Simulation summary

With DFT-PBE, we obtain for SnGe4Si [P3m1] (-2.25% biaxial strain in the (11-20) plane, other dimensions held) (remark: without LO-TO splitting) a maximum zone-center phonon frequency (no LO-TO splitting) of 382 cm⁻¹.
Calculations on CdHgZnTe3 [P3m1] (-3.6% biaxial strain in the (0001) plane) with Stillinger-Weber (force field) (remark: without LO-TO splitting) yield a maximum zone-center phonon frequency (no LO-TO splitting) of 271 cm⁻¹.
With MACE-MPA-0 (machine-learned potential), we obtain for cubic Ca2OsGaO6 (calcium osmium gallium oxide) [Fm-3m] (remark: not the ground state; without LO-TO splitting) a maximum zone-center phonon frequency (no LO-TO splitting) of 837 cm⁻¹.
Calculations on alpha-tin monoxide [P4/nmm] with r2SCAN+rVV10 (remark: without LO-TO splitting) yield a maximum zone-center phonon frequency (no LO-TO splitting) of 479 cm⁻¹.
With DFT-PBE, we obtain for trigonal Cu2GaAlO4 (copper gallium aluminum oxide) [P-3m1] (remark: without LO-TO splitting) a maximum zone-center phonon frequency (no LO-TO splitting) of 747 cm⁻¹.
With rev-vdW-DF2, we obtain for hexagonal Al2NP [P-6m2] (remark: without LO-TO splitting) a maximum zone-center phonon frequency (no LO-TO splitting) of 711 cm⁻¹.
Calculations on LuTaO4 [P-4m2] (at 5 GPa) with DFT-PBE (remark: without LO-TO splitting) yield a maximum zone-center phonon frequency (no LO-TO splitting) of 662 cm⁻¹.
With PET-MAD-S 1.6 (machine-learned potential), we obtain for tetragonal WMoO6 (tungsten molybdenum oxide) [P4/nmm] (-0.5% biaxial strain parallel to (110)) (remark: without LO-TO splitting) a maximum zone-center phonon frequency (no LO-TO splitting) of 1032 cm⁻¹.
With Stillinger-Weber (force field), we obtain for orthorhombic Cd3HgSe2Te2 [Pmm2] (remark: without LO-TO splitting) a maximum zone-center phonon frequency (no LO-TO splitting) of 245 cm⁻¹.
With DFT-PBEsol, we obtain for hexagonal NbMoN2 (niobium molybdenum nitride) [P-6m2] (remark: without LO-TO splitting) a maximum zone-center phonon frequency (no LO-TO splitting) of 643 cm⁻¹.
With DFT-PBE, we obtain for In2WO6 [P42/mnm] (-1% biaxial strain in the (001) plane) (remark: without LO-TO splitting) a maximum zone-center phonon frequency (no LO-TO splitting) of 812 cm⁻¹.
Calculations on a sheet of Bi4S3Te3 with DFT-PBE (remark: without LO-TO splitting) yield a maximum zone-center phonon frequency (no LO-TO splitting) of 222 cm⁻¹.
With DFT-PBEsol, we obtain for rhombohedral scandium oxide [R-3c] (remark: without LO-TO splitting) a maximum zone-center phonon frequency (no LO-TO splitting) of 638 cm⁻¹. In the lab, Sc2O3 (Ia-3) shows a highest zone-centre phonon of 669 cm⁻¹ (powder, Raman).
With GFN1-xTB (tight binding), we obtain for hexagonal NbMo3Se8 (niobium molybdenum selenide) [P-6m2] (remark: doubtful: it relaxed to a cell whose proportions differ from the given one's by over 8%; without LO-TO splitting) a maximum zone-center phonon frequency (no LO-TO splitting) of 295 cm⁻¹.
Calculations on TiMo [Pm-3m] (on the lattice of WMo) with DFT-PBE (remark: without LO-TO splitting) yield a maximum zone-center phonon frequency (no LO-TO splitting) of 236 cm⁻¹.
With DFT-PBE, we obtain for BN [F-43m] (-1% biaxial strain in the (001) plane) (remark: without LO-TO splitting) a maximum zone-center phonon frequency (no LO-TO splitting) of 1051 cm⁻¹. In experiments on unstrained BN (zinc blende, F-43m), the highest zone-centre phonon is 1055 cm⁻¹ (UV Raman).
Calculations on ZnGa6SiN8 [Pm] with GFN1-xTB (tight binding) (remark: without LO-TO splitting) yield a maximum zone-center phonon frequency (no LO-TO splitting) of 788 cm⁻¹.
Calculations on Cr3Hf2ZrN6 [Amm2] with PET-OMat-S (machine-learned potential) (remark: without LO-TO splitting) yield a maximum zone-center phonon frequency (no LO-TO splitting) of 691 cm⁻¹.
Calculations on tetragonal strontium magnesium tungstate with DFT-r2SCAN (remark: without LO-TO splitting) yield a maximum zone-center phonon frequency (no LO-TO splitting) of 853 cm⁻¹. Experimentally, it has a highest zone-centre phonon of 857 cm⁻¹ (powder, Raman).
With SevenNet-0 (machine-learned potential), we obtain for rhombohedral Ag2TaNbO6 (silver tantalum niobium oxide) [R-3] (remark: without LO-TO splitting) a maximum zone-center phonon frequency (no LO-TO splitting) of 892 cm⁻¹.
With DFT-PBE, we obtain for trigonal YSc2N3 (yttrium scandium nitride) [P-3m1] (remark: without LO-TO splitting) a maximum zone-center phonon frequency (no LO-TO splitting) of 604 cm⁻¹.
Calculations on naquite (iron monosilicide) with revPBE (remark: without LO-TO splitting) yield a maximum zone-center phonon frequency (no LO-TO splitting) of 471 cm⁻¹. When it is measured, the highest zone-centre phonon is 436 cm⁻¹ (cubic B20, Raman scattering).
Calculations on cubic NPPb3 [Pm-3m] with MACE-MPA-0 (machine-learned potential) (remark: without LO-TO splitting) yield a maximum zone-center phonon frequency (no LO-TO splitting) of 79 cm⁻¹.
Calculations on zinc-blende HgSe [F-43m] with DFT-PBE (remark: without LO-TO splitting) yield a maximum zone-center phonon frequency (no LO-TO splitting) of 111 cm⁻¹. Experimentally, it has a highest zone-centre phonon of 132 cm⁻¹ (far-infrared reflectivity).